r²SCAN run on C2 N3 V2 W3 (P-6m2) finished: density of states within about 0.2 eV of the Fermi level = 0.239 states/eV per atom
SevenNet-l3i5 (machine-learned potential) run on Al2 Cu1 Ta1 (P4/mmm) finished: formation energy = -0.26 eV/atom
PET-OMat-S (machine-learned potential) run on Br1 Cl3 K1 Pd1 Tl1 (Pm) finished: bulk modulus = 12 GPa
LDA (VWN) run on Co2 Ga1 Y3 (P4/mmm) finished: density of states within about 0.2 eV of the Fermi level = 0.678 states/eV per atom, spin polarisation near the Fermi level = 2.37 %, largest spin moment on one atom = 0.578 μB
MS1 run on F6 Mn1 Ti1 (P-1) (remark: doubtful: it includes the strain energy of another functional's geometry) finished: formation energy = -3.14 eV/atom
PET-OMAD-S (machine-learned potential) run on Li4 N2 Sr1 (I41/amd) finished: formation energy = -0.51 eV/atom
r²SCAN+rVV10 run on r-BN (R3m), at 1.5 GPa (remark: without LO-TO splitting) finished: highest zone-center phonon frequency = 1371 cm-1; vs experiment: BN (rhombohedral, ABC stacking, R3m) at ambient pressure: highest zone-centre phonon = 1366 cm⁻¹ (powder, Raman spectroscopy)
RPA@r²SCAN run on K2H2SSe (Pm) finished: formation energy = -0.89 eV/atom
r²SCAN run on InAl4As2Sb3 (Cm), +1% uniaxial strain along [010] finished: energy relative to the unstrained cell = 0.751 meV/atom, uniaxial stress, positive in tension = 0.867 GPa
HSE run on ordered InP0.4As0.6 (R3m) finished: calculated smallest direct gap = 0.703 eV; vs experiment: InP0.4As0.6 (alloy, F-43m): band gap = 0.79 eV (film, 77 K, photoluminescence)
HSE run on Cl6 Ga1 In2 Na1 (R-3) finished: lowest optical phonon at the zone centre (negative if imaginary) = 36.97 cm⁻¹
r²SCAN run on I6 K2 Te1 (Fm-3m) finished: lowest optical phonon at the zone centre (negative if imaginary) = -29.53 cm⁻¹, mean electronic relative permittivity = 4.960, long-wavelength refractive index (mean over directions) = 2.227, birefringence (extraordinary less ordinary index) = 0.000